With MACE-MPA-0 (machine-learned potential), we obtain for LiSmS2 (Fd-3m) an E_f of -1.80 eV per atom.
Calculations on AlCr4 (I4/m, tetragonal) with HSE06 yield a lowest optical-branch frequency at the BZ center (negative for an imaginary mode) of 248.2 cm-1.
Calculations on wurtz-stannite CdCu2SiS4 (external pressure of 7.5 GPa) with HSE12 yield a theoretical bandgap energy of 3.07 eV. In the lab, CdCu2SiS4 (Pmn21) at ambient pressure shows an optical gap of 2.52 eV (at an unstated temperature, by diffuse reflectance spectroscopy).
Calculations on AlScAgLiSe4 (Aem2, orthorhombic) with HSE06 yield an energy per atom referenced to the I-4 atomic arrangement of 56.97 meV/atom.
With PBEsol, we obtain for KCN (R3m, rhombohedral) a theoretical bandgap energy of 4.77 eV.
With mBEEF, we obtain for MgGaCuPt (F-43m, cubic) a V/N of 14.2 Å^3/atom.
With GFN1-xTB (tight binding), we obtain for Nb3TiS8 (P-3m1, trigonal) (remark: doubtful: it relaxed to a cell whose proportions differ from the given one's by over 8%) a V/N of 15.5 Å^3/atom.
With PBEsol, we obtain for Co3BaO4 (Cmmm, orthorhombic) a theoretical bandgap energy of 0.00 eV.